Formula & Symmetry & System & experiment & Theory & Remark & Result \\
\hline
VNi$_2$Pb & Fm$\bar{3}$m & - & - & PET-OMat-S (machine-learned potential) & - & lowest optical phonon at the zone centre (negative if imaginary) 105.8 cm⁻¹ \\
cubic BaTiO3 & Pm-3m & - & volume 13.61 Å³/atom (diffraction) & vdW-DF-cx & - & volume 13 Å³/atom \\
MgGeO$_2$ & P4mm & - & - & LDA & doubtful: it includes the strain energy of another functional's geometry & formation energy -1.9 eV/atom \\
Nb$_3$MoSe$_8$ & Pmm2 & +1.5% isotropic strain within the (010) plane & - & PBE & doubtful: the k-mesh, or the interpolation on it, may be too coarse & density of states within about 0.4 eV of the Fermi level 0.625 states/eV per atom \\